Simulation summary

* Ba$_{2}$ScSe$_{4}$ (I4/mmm): LDA (remark: doubtful: the average over energy may be far from the value at the Fermi level itself, and can even change the other way) DOS near E$_{F}$ (about ±0.2 eV) 1.027 states/eV per atom
* SnSiP2 (I-42d): PET-OMAD-S (machine-learned potential) lowest ω$_{opt}$(Γ) (< 0 if imaginary) 55.38 1/cm
* NiCuAl$_{2}$ (P4/mmm), (001)-plane biaxial strain: +2%, cell clamped out of plane: r2SCAN ⟨d$_{NN}$⟩ 2.531 angstrom, minimum first-shell distance around Al 2.511 angstrom, largest Al–ligand distance in the first coordination shell 3.049 angstrom
* Mg2RhAl3 (R-3m), at 5 GPa: r2SCAN length of lattice vector a 5.185 angstrom, unit-cell parameter c 12.30 angstrom, calculated density 4.045 g/cm3, ⟨d$_{NN}$⟩ 2.671 angstrom, minimum first-shell distance around Al 2.538 angstrom, largest Al–ligand distance in the first coordination shell 3.031 angstrom
* ScPb$_{2}$TaO$_{6}$ (P4/mmm): PET-OMat-S (machine-learned potential) (remark: without LO-TO splitting) ω$_{max}$(Γ) 733 1/cm [experimental value: ScPb2TaO6 (Fm-3m): highest zone-centre phonon 830 cm⁻¹ (Raman scattering)]
* spinel cadmium indate (Fd$\bar{3}$m), at 4 GPa: optB88-vdW reciprocal of the direction-averaged inverse hole effective mass 2.523 m_e
* Y$_{2}$Cr$_{2}$C$_{3}$ (C2/m), (001)-plane biaxial strain: +2%, cell clamped out of plane: r2SCAN+rVV10+SOC DOS near E$_{F}$ (about ±0.2 eV) 0.650 states/eV per atom
* PNO2F6 (C2/m): r2SCAN+D3(BJ) (remark: doubtful) calculated direct band gap 3.992 eV
* Pd$_{6}$PTe$_{2}$ (I4mm): r2SCAN+rVV10+SOC E$_{form}$ -0.24 eV atom⁻¹
* Ag$_{2}$NiGeSe$_{4}$ (I$\bar{4}$), alternating spin-up and spin-down (110) planes: OFR2 DOS near E$_{F}$ (about ±0.4 eV) 0.557 states/eV per atom, maximum spin magnetic moment on a single atom 0.747 Bohr magnetons
* BiSbTe (P4/nmm): HSE03 calculated band-gap energy 0.00 eV
* Mo$_{4}$Cr$_{3}$WMn$_{4}$Ga$_{4}$ (P$\bar{4}$3m): SevenNet-l3i5 (machine-learned potential) E$_{form}$ 0.00 eV atom⁻¹
* Y$_{2}$Zn$_{2}$In (P4/mbm): r2SCAN average volume per atom 22.7 Å³/atom
* Bi3AlO6 (R3), at 9 GPa: r2SCAN length of lattice vector a 5.777 angstrom, unit-cell parameter c 13.36 angstrom, calculated density 9.680 g/cm3, ⟨d$_{NN}$⟩ 2.028 angstrom, Bi-site bond length averaged over the 6 nearest neighbours 2.354 angstrom
* EuCo$_{4}$P$_{3}$ (P4/mmm), (001)-plane biaxial strain: +2%, cell clamped out of plane: HSE06 calculated band-gap energy 0.00 eV
* germanium selenide (GeSe) (P6$_{3}$/mmc), at 2 GPa: PET-OMat-S (machine-learned potential) average volume per atom 22.5 Å³/atom [experimental value: GeSe (Pnma) at ambient pressure: volume 22.57 Å³/atom (diffraction)]